TaMoS2Se2 (P-6m2) was studied in LDA (remark: doubtful: it includes the strain energy of another functional's geometry), where its formation energy equals -0.99 eV per atom.
Cr2O3 (R-3c) (+0.5% biaxial strain in the (11-20) plane) was studied in PBEsol, where its largest spin moment on one atom equals 2.527 μB, its energy relative to the unstrained cell equals 0.425 meV/atom and its mean in-plane stress, positive in tension equals 1.723 GPa. In the lab, unstrained Cr2O3 (R-3c) shows an ordered moment of 2.76 μB (for Cr, extrapolated to 0 K).
Ge₄S₂SeTe (Pm) (+2% biaxial strain parallel to (001)) was studied in rev-vdW-DF2, where its lattice constant a equals 4.373 Å, its lattice constant b equals 3.990 Å, its lattice constant c equals 11.30 Å, its density equals 4.773 g/cm³, its mean distance to the nearest neighbour equals 2.531 Å and its shortest distance from Te to its first shell of neighbours equals 2.795 Å.
Pt₂S₂SeTe (P3m1) was studied in rVV10 (remark: without LO-TO splitting), where its highest zone-center phonon equals 265 cm⁻¹.
clausthalite (PbSe) (-0.5% biaxial strain parallel to (111)) was studied in MACE-MPA-0 (machine-learned potential), where its energy relative to the unstrained cell equals 0.284 meV/atom and its mean in-plane stress, positive in tension equals -0.301 GPa.
Within LDA, LaFe4P12 (Im-3) (+2.25% biaxial strain in the (001) plane) is found to have a calculated band gap of 0.00 eV. When unstrained LaFe4P12 (Im-3) is measured, the band gap is 0 eV (a metal, no gap).
2H-WSe2 (P63/mmc) was studied in HSE06@PBE, where its calculated band gap equals 1.39 eV. As measured, it has a band gap of 1.2 eV (indirect).
CrN₄Ti₃ (Pm3̄m) was studied in r²SCAN, where its volume equals 9.4 Å³ per atom.